First-principles data

PBEsol predicts that Ga2O3 (R-3) has a formation energy of -1.89 eV/atom. Experimentally, Ga2O3 (C2/m) has a formation enthalpy of -259.9 kcal/mol, or -2.254 eV/atom (298 K).
PET-OMat-S (machine-learned potential) predicts that Ag4 Cu1 Ni1 Sn2 (P-4m2) has an elastic constant C44 of 31.39 GPa.
GFN1-xTB (tight binding) gives B20 cobalt monosilicide (P213) (-3% biaxial strain parallel to (001)) (remark: without LO-TO splitting) a highest zone-center phonon frequency of 471 cm-1. In the lab, unstrained CoSi (B20 cubic, P213) shows a highest zone-centre phonon of 423.4 cm⁻¹ (single crystal, 40 K, inelastic neutron scattering).
r2SCAN gives Ge2 Si1 Zr1 (P-4m2) a volume of 25.0 Å³/atom.